Simulation summary

PBEsol gives ordered ZrGe0.25Sn0.75 [P-43m, No. 215] a volume of 32.4 Å³ per atom. r2SCAN predicts that GeInS [P4/nmm, No. 129] has a volume of 21.2 Å³ per atom. PBEsol gives ordered Ga0.75Al0.25P0.5Sb0.5 [P3m1, No. 156] (uniaxially strained by -1% along [11-20]) a volume of 24.2 Å³ per atom. PBEsol gives ordered Mg0.25Cd0.75O [Cmmm, No. 65] a volume of 12.2 Å³ per atom. PET-OMat-S+D3(BJ) (machine-learned potential) predicts that BeS2Zn [Pmn21, No. 31] has a volume of 16.5 Å³ per atom. r2SCAN predicts that ordered BeAs0.5P3.5 [P1, No. 1] has a volume of 17.8 Å³ per atom. r2SCAN gives CsKCd2As2 [P4mm] a volume of 30.5 Å³ per atom. rMS-RPBEl predicts that AlO4W [Cmmm, No. 65] (uniaxially strained by -4.5% along [001]) has a volume of 9.9 Å³ per atom. In experiments on unstrained AlO4W (C2/m), the volume is 9.78 Å³/atom (diffraction). r2SCAN predicts that MoSi2Zr3 [Cmmm, No. 65] has a volume of 18.0 Å³ per atom. PET-MAD-S 1.6 (machine-learned potential) predicts that ordered In0.2Ga0.2Al0.6P [Imm2, No. 44] has a volume of 21.4 Å³ per atom. revTPSS predicts that ordered Zr0.5Ti0.5WSi [P4mm, No. 99] has a volume of 16.1 Å³ per atom. LDA predicts that AsBrCl5MgRb [P1, No. 1] has a volume of 28.6 Å³ per atom. r2SCAN predicts that H6LaNaOs [F-43m, No. 216] has a volume of 10.9 Å³ per atom. PET-MAD-S 1.6 (machine-learned potential) predicts that L12 Ni3Sn [Pm-3m] (-1.5% biaxial strain in the (001) plane) has a volume of 12.4 Å³ per atom. Measurements on unstrained Ni3Sn (Pm-3m) find a volume of 13.03 Å³/atom (diffraction). HSE06+D3(BJ) predicts that I6LuSb [C2, No. 5] (+1% (001) biaxial strain) has a volume of 39.6 Å³ per atom. r2SCAN+D3(BJ) predicts that BaLaSi2 [Cmcm, No. 63] has a volume of 28.6 Å³ per atom.